1. Fe3CoPd4Mn4Ni4 [P2/m]: PET-OMat-S (machine-learned potential) formation energy 0.05 eV per atom
2. Fe5As (010) [#65], t_film = 11.8 Å: HSE12s (remark: doubtful: it includes the strain energy of another functional's geometry) specific surface energy 2.21 J/m^2
3. Sc8Co6GaGe [#139]: MACE-MPA-0 (machine-learned potential) Hill shear modulus 45.13 GPa, E_Hill 118.1 GPa, highest Γ-point phonon frequency of the simulation cell 258.8 1/cm, mixing enthalpy with respect to P4/mmm Sc4Co3Ga and P4/mmm Sc4Co3Ge -0.346 meV/atom, Hill-averaged Poisson ratio 0.308, vL (polycrystal) 5.438 km/s
4. NiAu2Sn4 (001) [#12], t_film = 11.5 Å: r2SCAN workfunction 4.57 eV
5. K2NbRuO6 [#225], neutral vacant Ru site, 40-atom supercell, elemental reference states: PET-MAD-S 1.6 (machine-learned potential) defect formation enthalpy ΔHf 10.07 eV
6. RhSn4 [#12], neutral vacant Sn site, supercell size: 30 atoms: r2SCAN mean outward displacement of first-shell atoms from the defect site 0.200 Å, greatest distance moved by any host atom 0.502 Å
7. SnSe2 [#166], 2D form, 5-layer: r²SCAN+D3(BJ) IP 6.29 eV
8. BaSn2Te3 (010) [#2], t_film = 14.0 Å: HSE12s IP 5.60 eV
9. WAu [#221]: PBEsol cell volume per atom 16.3 Å³/atom
10. Mg5Zn3 [#193], substitutional Sn on the Zn site, substitution level 1/12: HSE06 substitution energy -0.02 eV
11. SnGe [#194]: LDA DOS within ~0.2 eV of EF 0.044 states/eV per atom
12. Ag2SiSeTe2 [Cmc21]: PBEsol formation energy -0.08 eV per atom
13. Ga8As5N3 [#139]: HSE06 theoretical electronic band gap 0.00 eV
14. Mg2YSnN [P4/mmm], neutral N vacancy, 30-atom cell, from the pure elements: HSE06 (remark: doubtful: it includes the strain energy of another functional's geometry) defect formation enthalpy ΔHf 2.53 eV
15. Ge3Si7C2 [#156], substitutional Sb on the Ge site (next to 1 Ge and 3 Si), substitution level 1/12: r2SCAN substitution energy 1.21 eV
16. Au2CuZn4 (0001) [#166], t_film = 20.4 Å: r2SCAN specific surface energy 0.90 J/m^2
17. Ta3NbMn2, (110) film, about 9 Å thick ({110} on the underlying cubic axes), with Co for the outermost Mn: HSE06 DOS within ~0.2 eV of EF 0.594 states/eV per atom
18. SrNiSi (110) [#198], t_film = 8.8 Å: HSEsol theoretical electronic band gap 0.00 eV
19. CoNi3Ag2Al6 [#107]: HISS theoretical electronic band gap 0.00 eV
20. CaGa2AsPO7 [R3]: LMBJ effective mass of electrons 2.32 m₀
21. Co2HfSi2 [#139], substitutional Ti on the Hf site, substitution level 1/5: optPBE-vdW (remark: doubtful: it includes the strain energy of another functional's geometry) substitution energy 0.66 eV
22. La6Sn2NO [#225], substitutional F on the O site, substitution level 1/4: r2SCAN a-axis length 10.18 Å, average of the 6 shortest interatomic distances from the doping site 2.642 Å, ΔV_atom/V_atom 0.406 %
23. Ti6NiAg3Al2 [I4mm]: PBEsol K0 126 GPa
24. ZrPtSi (10-10) [#186], t_film = 14.6 Å: HSE06 workfunction 4.94 eV
25. Zn3SSe2 (010) [#9], t_film = 5.9 Å: HISS electron affinity χ 3.18 eV
26. ZrNb3CN3 [#156]: PBEsol DOS within ~0.4 eV of EF 0.374 states/eV per atom
27. ThNiPb [#216]: LDA theoretical electronic band gap 0.26 eV
28. Hf2ZnC [P63/mmc], Si substituting for C, 1 in 8: vdW-DF-cx (remark: doubtful: it includes the strain energy of another functional's geometry) substitution energy 3.25 eV
29. Ba3SSe2 [#15], substitutional Sb on the S site, substitution level 1/6: revPBE0 theoretical energy gap between occupied and unoccupied states 1.515 eV, total spin magnetic moment of the cell 1 μB
30. La3RhPt2Sn3 [#189]: HSE06 (remark: doubtful: it includes the strain energy of another functional's geometry) formation energy -1.21 eV per atom
31. Mo2Se3Te [#160]: r2SCAN theoretical max. energy gap near EF 0.707 eV, theoretical energy gap between occupied and unoccupied states 0.707 eV; vs lab value: Mo2Se3Te (alloy, P63/mmc): optical gap 1.42 eV (1 layer, photoluminescence peak)
32. HfTa5Mn6 (010) [#65], t_film = 6.5 Å: PBEsol DOS within ~0.2 eV of EF 1.062 states/eV per atom, spin polarization near the Fermi level -32.78 %, max. atomic spin moment ms 1.545 μB